Calculated properties

compound  symmetry  case  functional  remark  result  expt.
paraelectric lithium niobate  -  biaxially strained by +1% in the (0001) plane  PET-MAD-S 1.6 (machine-learned potential)  -  strain energy per atom 1.740 meV/atom; mean biaxial stress (tension positive) 2.579 GPa  -
Li2ClBr  P3m1, #156  biaxially strained by +2% in the (0001) plane  GW (G0W0@PBEsol)  -  calculated bandgap energy 7.79 eV  -
intermetallic SnAl2  P-3m1, #164  -  SCAN  -  electronic density of states near the Fermi level (within about 0.2 eV) 0.456 states/eV per atom; mean magnitude of the group velocity on the Fermi surface 14.09 10⁵ m/s  -
cobalt tungsten phosphide CoWP  Pnma, #62  biaxially strained by -2.4% in the (001) plane  PBEsol  -  electronic density of states near the Fermi level (within about 0.4 eV) 0.662 states/eV per atom  -
cubic lead zirconate  -  initial space group: Pm-3m  PBEsol  -  atomic volume 14.2 Å³/atom  PbZrO3 (Pbam): volume 14.27 Å³/atom (100 K, diffraction)
PdAgAl4  P4/mmm  on the lattice of PdCuAl4  LDA  -  calculated bandgap energy 0.00 eV  -
Sr2FeSO6  Fm-3m, #225  -  PET-OMat-S (machine-learned potential)  -  frequency of the lowest Γ-point optical mode (negative values denote imaginary frequencies) 59.16 cm⁻¹  -
Zn2TiGeO6  R3, #146  -  MACE-MPA-0+D3(BJ) (machine-learned potential)  -  shear modulus (VRH average) 51.58 GPa; Young's modulus (Voigt–Reuss–Hill average) 140.6 GPa; single-crystal elastic constant C11 310.6 GPa; single-crystal elastic constant C12 153.5 GPa; single-crystal elastic constant C13 98.85 GPa; single-crystal elastic constant C33 242.8 GPa  -
TiSi3O8  C222, #21  -  PBEsol  doubtful  mh* (harmonic average over directions) 2.333 m_0  -
tungsten molybdenum telluride WMoTe4  P-3m1, #164  -  rev-vdW-DF2  -  atomic volume 25.4 Å³/atom  -
tin disulfide  I-42d, #122  [001]–[110] shear strain: +2.4%  LDA  -  mh* (harmonic average over directions) 0.415 m_0; strain energy per atom 0.931 meV/atom; shear stress σs 0.502 GPa  -
VOs2Al  Fm-3m  -  r²SCAN+rVV10  -  electronic density of states near the Fermi level (within about 0.2 eV) 0.177 states/eV per atom; mean magnitude of the group velocity on the Fermi surface 4.115 10⁵ m/s  -
LiPO2  P4mm, #99  -  rev-vdW-DF2  -  formation energy from the elements -1.49 eV per atom  -
Zn2Hg2S3Se  R3m, #160  -  PBE  -  atomic volume 24.2 Å³/atom  -
Ni2Sn  P63/mmc  at 10 GPa  PBEsol  -  a 4.165 Å; cell parameter along the c axis 5.100 Å; density 10.23 g/cc; average nearest-neighbour interatomic distance 2.453 Å  -
GeSi2C2Sn  Cm, #8  -  r2SCAN  -  atomic volume 15.2 Å³/atom  -
bismuth tantalate  Cmmm, #65  -  PBEsol  -  a 7.199 Å; unit-cell parameter b 7.303 Å; cell parameter along the c axis 3.218 Å; density 8.910 g/cc; average nearest-neighbour interatomic distance 2.040 Å; minimum Bi–neighbor distance d_min 2.308 Å  BiTaO4 (phase not stated): density 9.149 g/cm³ (from XRD lattice parameters)
intermetallic Li2AgIn  F-43m, #216  -  r2SCAN  -  electronic density of states near the Fermi level (within about 0.2 eV) 0.309 states/eV per atom; mean magnitude of the group velocity on the Fermi surface 10.83 10⁵ m/s  -
AlB2P2Sb  P3m1, #156  at a pressure of 2.5 GPa  PET-OMat-S+D3(BJ) (machine-learned potential)  -  frequency of the lowest Γ-point optical mode (negative values denote imaginary frequencies) 90.51 cm⁻¹  -
PbSiC2  R3m  on the lattice of SnSiC2  r2SCAN  -  calculated bandgap energy 0.88 eV  -
PbSi2CGe2  Imm2, #44  -  MACE-MPA-0 (machine-learned potential)  -  atomic volume 21.7 Å³/atom  -
SnSiO4  P21, #4  at a pressure of 4.5 GPa  SevenNet-0 (machine-learned potential)  -  atomic volume 13.1 Å³/atom  -
GaAl5As6  Cm  -  GFN1-xTB (tight binding)  -  atomic volume 22.0 Å³/atom  -
Sn2GeMgO4  -  sheet, +0.8% uniaxial strain along the shortest lattice vector  r²SCAN+rVV10  -  mh* (harmonic average over directions) 4.298 m_0; strain energy per atom 0.235 meV/atom; uniaxial stress (tension positive) 0.278 N/m  -
indium aluminum phosphide InAlP2  R3m, #160  lattice fixed to that of GaAlP2  PBE+D3  -  effective mass of electrons 0.33 m_0  -
La2Cl3I3  Amm2, #38  -  PBE+D3(BJ)  without LO-TO splitting  ω_max(Γ) 213 cm⁻¹  -
bismuth tantalum selenide Bi2TaSe3  P3m1, #156  -  PBE+D3(BJ)  -  electronic density of states near the Fermi level (within about 0.4 eV) 0.550 states/eV per atom  -
Ba2Mn3As2O2  I-4m2, #119  -  HSE06  -  total magnetic moment per atom 0.55 Bohr magnetons per atom  -
vanadium zirconium germanide VZrGe2  Cmmm, #65  at a pressure of 5 GPa  MACE-MPA-0 (machine-learned potential)  -  atomic volume 16.3 Å³/atom  -
γ-germanium telluride  Pnma, #62  ε_biax = +2% in the (001) plane, all other strains zero  r²SCAN+rVV10  -  average nearest-neighbour interatomic distance 2.813 Å; shortest Te nearest-neighbour distance 2.813 Å; longest Te–X distance (X = first-shell neighbor) 3.330 Å  -
rock-salt HfN  Fm-3m  -  r2SCAN  -  atomic volume 11.5 Å³/atom  volume 11.53 Å³/atom (diffraction)
Hg4Zn4S5Se3  Cm, #8  +1% uniaxial strain parallel to [100]  PBEsol  -  atomic volume 23.5 Å³/atom  -